First-principles data

We ran r²SCAN on Mn2RuO4 (P41) and found that its formation energy per atom is -1.65 eV atom⁻¹. We ran r²SCAN on LiSi2BO6 (No. 5) and found that its density ρ is 2.66 g/cm3, its signed distance to the hull of all other phases (positive above) is 43 meV/atom and its cohesive energy Ec is 6.22 eV atom⁻¹. When CsFeSiO4 (No. 173) is calculated with PBE, the magnetic moment is 0.00 μ_B/atom. When Heusler Co2MnGa (Fm-3m) is calculated with PBE, the cell volume per atom is 11.7 Å³ per atom. When EuCo2Ge2 (No. 139) is calculated with r²SCAN, the magnetic moment is 1.39 μ_B/atom. We ran PBE on LiPtAl2O4 (No. 164) and found that its magnetic moment is 0.00 μ_B/atom. When Na3GdMn2O6 (P-1) is calculated with r2SCAN+U+rVV10, the cell volume per atom is 12.0 Å³ per atom. We ran r²SCAN on LiSc5S8 (No. 2) and found that its cell volume per atom is 20.6 Å³ per atom. We ran HSEsol on LiSrBi (Pnma) and found that its cell volume per atom is 28.0 Å³ per atom. We ran PBE on CaRh2B2 (Fddd) and found that its cell volume per atom is 14.6 Å³ per atom. Measurements on CaRh2B2 (Fddd) find a volume of 14.29 Å³/atom (diffraction). When Au3InCl6 (No. 148) is calculated with HSEsol, the cell volume per atom is 26.6 Å³ per atom. When LuPtI (No. 166) is calculated with r2SCAN+D4, the density ρ is 9.72 g/cm3 and the signed distance to the hull of all other phases (positive above) is 196 meV/atom. We ran PBE on Ba2PdTe2 (No. 72) and found that its computed E_gap is 0.62 eV. When manganese molybdate (No. 216) is calculated with r²SCAN, the density ρ is 2.20 g/cm3, the signed distance to the hull of all other phases (positive above) is 83 meV/atom and the cohesive energy Ec is 5.45 eV atom⁻¹. Experimentally, MnMoO4 (monoclinic, C2/m) has a density of 4.05 g/cm³ (298 K). We ran r2SCAN+U on CsFe3O4 (No. 122) and found that its formation energy per atom is -1.52 eV atom⁻¹. When K2VIO7 (No. 2) is calculated with r2SCAN+U, the cell volume per atom is 16.2 Å³ per atom. When Li6YSb3 (No. 166) is calculated with HSE06, the computed minimum direct band gap is 1.46 eV. We ran r2SCAN+U on Ba4Fe3NbO12 (No. 166) and found that its density ρ is 6.11 g/cm3. We ran r2SCAN+rVV10 on manganese bromide (No. 2) and found that its cell volume per atom is 27.3 Å³ per atom. When KFeO (No. 139) is calculated with HSE06, the computed E_gap is 0.72 eV. We ran r²SCAN on brannerite-type zinc metavanadate (No. 12) and found that its computed minimum direct band gap is 2.65 eV. Experimentally, it has a smallest direct gap of 2.6 eV (powder, diffuse reflectance). We ran r²SCAN on YCo5 (No. 65) and found that its formation energy per atom is -0.08 eV atom⁻¹. We ran PBE on KVCl3 (P63/mmc) and found that its magnetic moment is 0.00 μ_B/atom. When KCaAs (F-43m) is calculated with HSE06, the computed E_gap is 1.93 eV.